compound; symmetry; system; theory; remark; result; lab value
tetragonal LaP2O4I; P4/mmm, No. 123; -; DFT-PBEsol; -; DOS within ~0.2 eV of EF 0.221 states/eV per atom; -
orthorhombic silver aluminum ditelluride (AgAlTe2); Pmn21, No. 31; -; hybrid DFT (HSE06); doubtful: it includes the strain energy of another functional's geometry; E_f -0.41 eV atom⁻¹; -
rhombohedral MgBeZn2Te4; R3m, No. 160; -; PET-OMAD-S (machine-learned potential); -; min. optical phonon freq. at Γ (imag. as negative) 32.12 cm⁻¹; -
monoclinic Sn3Ge4C3; Cm, No. 8; -; hybrid DFT (HSE06); -; E_f 0.60 eV atom⁻¹; -
chalcopyrite ZnSnAs2; I-42d; -2.4% uniaxial strain along [001]; PBEsol+U; doubtful: the gap is so narrow that the bands may be crossed or inverted; calculated Eg 0.05 eV; unstrained ZnSnAs2 (I-42d): band gap 0.67 eV
CdTiO3; Pnma; -; DFT-PBEsol; -; calculated Eg 2.22 eV; band gap 2.8 eV (powder, diffuse reflectance)
tetragonal Ni2Al3; I4/mmm, No. 139; -; PET-OMat-S (machine-learned potential); without LO-TO splitting; top zone-centre optical mode 382 cm⁻¹; -
CuAu-ordered Al0.5Ga0.5N; P-4m2, No. 115; -; RPA@r2SCAN; -; excess enthalpy over a mechanical mixture of F-43m AlN and F-43m GaN 3.975 meV per atom; -